{"formula": "PbSbO2I", "sg": "Cmcm, orthorhombic", "lab value": "PbSbO2I (alloy, I4/mmm): band gap 2.48 eV (UV/Vis diffuse reflectance)", "xc": "hybrid DFT (HSE06)", "calculated band gap [eV]": 2.5}
{"formula": "LiTlAlF5", "sg": "Cc", "xc": "DFT (r2SCAN)", "net moment [μB per atom]": 0.0}
{"formula": "NiFe2OF6", "sg": "C2/c", "xc": "r2SCAN+U", "largest atomic moment [μB]": 3.77, "magnetisation [T]": 0.00, "lead of parallel spins over the best other order [meV per magnetic atom]": -167.1}
{"formula": "BaHfSe3", "sg": "P63/mmc, hexagonal", "xc": "HSE06+D3", "volume [Å³ per atom]": 27}
{"formula": "La2MnSiN4", "sg": "I-4", "xc": "DFT (r2SCAN)", "volume [Å³ per atom]": 14}
{"formula": "AlRhSe3", "sg": "Pna21", "xc": "DFT (r2SCAN)", "volume [Å³ per atom]": 19}
{"formula": "ZnIn2S4", "sg": "Cm, monoclinic", "lab value": "ZnIn2S4 (R3m): volume 22.65 Å³/atom (diffraction)", "xc": "DFT (PBE)", "volume [Å³ per atom]": 24}
{"formula": "Gd3B2N4", "sg": "Immm", "xc": "DFT (r2SCAN)", "density [g/cm³]": 8.19, "energy above competing phases [meV/atom]": 4, "cohesive energy [eV/atom]": 6.40, "states at Fermi level [per eV per atom]": 0.11}
{"formula": "Na2H(OH)", "sg": "Pnma", "xc": "DFT (PBE)", "net moment [μB per atom]": 0.0}
{"formula": "Ru2Ir2Zn", "sg": "P-3m1, trigonal", "xc": "DFT (r2SCAN)", "density [g/cm³]": 15.70, "cohesive energy [eV/atom]": 5.76, "states at Fermi level [per eV per atom]": 0.56}
{"formula": "Ag3Au2Ga5O10", "sg": "R3m, rhombohedral", "xc": "DFT (r2SCAN)", "net moment [μB per atom]": 0.0}
{"formula": "CoTi3S6", "sg": "R-3, rhombohedral", "xc": "DFT (r2SCAN)", "volume [Å³ per atom]": 17}